Computed values

| Formula | Space group | System | Functional | Remark | Result | experiment |
|---|---|---|---|---|---|---|
| niobium (110) surface | - | - | PBEsol | - | work function 4.60 eV | - |
| TiN(301) surface | Fm-3m | stepped surface with (100) terraces, unreconstructed | LDA on rescaled PBEsol geometries | not checked against measurements | work function 3.30 eV | TiN (Fm-3m): work function = 4.5 eV (approximate value) |
| Pb/W(110) surface alloy with 0.25 ML Pb in the top layer | - | - | r²SCAN+rVV10 | the added element's arrangement is assumed | work function 4.27 eV | - |
| TaSi2(11-20) surface | P6422 | outer planes as cut: TaSi2/Si2/Ta2/Si2 at depths of 0.0/1.1/1.2/1.3 Å | RPBE//rev-vdW-DF2 | not checked against measurements | work function 4.15 eV | TaSi2 (P6222): work function = 4.71 eV (298 K) |
| Ru/Cu(111) surface alloy with 0.25 ML Ru in the top layer | - | - | PBEsol | the added element's arrangement is assumed | work function 5.05 eV | - |
| Rh(401) surface | Fm-3m | stepped surface with (100) terraces, unreconstructed | r²SCAN+rVV10 on rescaled PBEsol geometries | not checked against measurements | work function 4.88 eV | Rh (fcc, Fm-3m): work function = 4.75 eV (polycrystal) |
| Al3Ta(112) surface | I4/mmm | axes: 3.8 × 3.8 × 8.6 Å | optB88-vdW//rev-vdW-DF2 | not checked against measurements | work function 4.51 eV | Al3Ta (phase not stated): work function = 3 eV (1500 K, approximate) |
| MoSi2(530) surface | - | C11b structure, unreconstructed, vicinal to (110) | PBEsol | not checked against measurements | work function 4.53 eV | - |
| Co | P63/mmc | brittle cleavage along a (0001) sheet of Se solutes occupying Co lattice sites, selenium sheet concentration 4.78/nm², equivalent to 1 in every 4 primitive planar cells, neutral supercell, split at an interlayer distance of 1.98 Å and then relaxed, Se on the exposed face | PBEsol | - | work function (of the face with Se) 4.78 eV | - |
| NbAl3(110) surface | I4/mmm | outer planes as cut: AlNb/Al2/AlNb/Al2 at depths of 0.0/1.4/2.7/4.1 Å, axes: 3.8 × 3.8 × 8.6 Å | r²SCAN+rVV10//rev-vdW-DF2 | not checked against measurements | work function 4.26 eV | - |
| PtAl2(100) surface | Fm-3m | outer planes as cut: Pt/Al2/Pt/Al2 at depths of 0.0/1.5/3.0/4.4 Å | r²SCAN+rVV10//rev-vdW-DF2 | not checked against measurements | work function 4.43 eV | - |
| Ni2Si(101) surface | Pnma | outer planes as cut: Ni/Ni/Si/Ni at depths of 0.0/0.9/1.1/1.4 Å, axes: 5.0 × 3.7 × 7.0 Å | rev-vdW-DF2 | not checked against measurements | work function 4.88 eV | Ni2Si (Pnma): work function = 4.94 eV |
| Al | Fm-3m | cleavage through a sheet of Y on Al sites in the (111) plane, 3.63 Y per nm² or 1 per 4 primitive cells of the plane, neutral cell, cut between atomic planes 2.30 Å apart, with Y on the relaxed surface after cleaving | r2SCAN | - | work function (of the face with Y) 2.78 eV | - |
| Al3Sc | - | (221) surface, L12 structure, unreconstructed, vicinal to (111), lowest-energy edge termination in PBEsol at midway chemical potentials, whose least coordinated atom is Sc with 7 neighbours, with 0.33 more Sc atoms per period than the crystal and its terraces would have | r²SCAN+rVV10 on rescaled PBEsol geometries | not checked against measurements | work function 4.04 eV | - |
| Mo5Si3(110) surface | I4/mcm | outer planes as cut: Mo2/Si/Mo2/Si2 at depths of 0.0/0.9/1.0/2.1 Å, axes: 9.7 × 9.7 × 4.9 Å | optB88-vdW//rev-vdW-DF2 | not checked against measurements | work function 4.63 eV | - |
| WSi2 | - | (2 1 -3) facet, C11b structure, unreconstructed, vicinal to (110) | RPBE on rescaled PBEsol geometries | not checked against measurements | work function 4.16 eV | - |
| TiSi2(111) surface | Fddd | outer planes as cut: Ti/Ti/Si/Si at depths of 0.0/0.9/1.3/2.2 Å, axes: 4.8 × 8.3 × 8.5 Å | RPBE//rev-vdW-DF2 | not checked against measurements | work function 3.00 eV | TiSi2 (Fddd): work function = 3.95 eV |
| Ag | Fm-3m | brittle cleavage along a (111) sheet of Cu solutes occupying Ag lattice sites, copper sheet concentration 3.42/nm², equivalent to 1 in every 4 primitive planar cells, neutral supercell, split at an interlayer distance of 2.37 Å and then relaxed, Cu on the exposed face | r2SCAN | - | work function (of the face with Cu) 4.34 eV | - |
| RuAl(210) surface | Pm-3m | outer planes as cut: Ru/Al/Ru/Al at depths of 0.0/0.7/1.3/2.0 Å | rev-vdW-DF2 | not checked against measurements | work function 4.68 eV | - |
| CoSi2(111) surface | - | fluorite phase, no surface reconstruction, intact Si-Co-Si triple layer on top | PBEsol | not checked against measurements | work function 5.13 eV | - |
| IrSi(101) surface | Pnma | outer planes as cut: Si/Si/Si/Ir2 at depths of 0.0/1.0/1.5/1.7 Å, axes: 5.6 × 3.3 × 6.3 Å | rev-vdW-DF2 | not checked against measurements | work function 5.10 eV | IrSi (Pnma): work function = 5.08 eV (photoemission in UHV) |
| Ni2Al3(11-21) surface | P-3m1 | outer planes as cut: Al/Ni/Al/Al at depths of 0.0/0.3/0.7/1.2 Å, axes: 4.0 × 4.0 × 4.9 Å | optB88-vdW//rev-vdW-DF2 | not checked against measurements | work function 4.53 eV | - |
| V(110) | - | - | r²SCAN+rVV10 | the slab's magnetism may be an artefact | work function 4.93 eV | - |
| NiSi(201) surface | Pnma | outer planes as cut: Si/Ni/Ni/Si at depths of 0.0/0.1/0.9/1.0 Å, axes: 5.2 × 3.4 × 5.6 Å | optB88-vdW//rev-vdW-DF2 | not checked against measurements | work function 5.12 eV | NiSi (Pnma): work function = 4.82 eV |
| NiAl(301) surface | Pm-3m | Al-terminated (100) vicinal, no reconstruction, lowest-energy step termination at mid-range μ in PBEsol, lowest CN = 8 (Al), Al step excess of −0.5 atoms per period over bulk and terrace contributions | r²SCAN+rVV10 on rescaled PBEsol geometries | not checked against measurements | work function 4.33 eV | NiAl (CsCl structure (B2), Pm-3m): work function = 4.81 eV ((110) face, photoemission low-energy cutoff) |
| ScSi(111) surface | Cmcm | outer planes as cut: Sc/Si/Si/Sc at depths of 0.0/0.1/1.9/2.0 Å, axes: 4.0 × 9.9 × 3.7 Å | rev-vdW-DF2 | not checked against measurements | work function 3.62 eV | - |
| ZrAl3(112) surface | I4/mmm | outer planes as cut: AlZr/Al2/AlZr/Al2 at depths of 0.0/0.7/1.4/2.1 Å, axes: 4.0 × 4.0 × 17.3 Å | r²SCAN+rVV10//rev-vdW-DF2 | not checked against measurements | work function 4.22 eV | ZrAl3 (phase not stated): work function = 3.31 eV (1400 K, approximate) |
| RhSi(110) surface | Pnma | outer planes as cut: Si/Rh2/Si/Si at depths of 0.0/0.5/1.0/1.4 Å, axes: 5.6 × 3.1 × 6.4 Å | r²SCAN+rVV10//rev-vdW-DF2 | not checked against measurements | work function 4.72 eV | - |
| WAl5(10-12) surface | P6322 | outer planes as cut: AlW/Al2/Al2/Al2 at depths of 0.0/0.5/1.0/1.5 Å | rev-vdW-DF2 | not checked against measurements | work function 4.20 eV | - |
| Mo | Im-3m | (7 7 -2) facet, stepped surface with (110) terraces, unreconstructed | PBEsol | not checked against measurements | work function 4.38 eV | - |
| Mo3Si(211) surface | Pm-3n | outer planes as cut: Mo2/Mo2Si2/Mo2/Mo2 at depths of 0.0/0.5/1.0/2.0 Å | RPBE//rev-vdW-DF2 | not checked against measurements | work function 4.09 eV | - |
| Rh2Si(001) surface | Pnma | outer planes as cut: Rh/Rh/Si/Rh at depths of 0.0/0.8/1.5/1.7 Å, axes: 5.5 × 3.9 × 7.4 Å | r²SCAN+rVV10//rev-vdW-DF2 | not checked against measurements | work function 4.71 eV | - |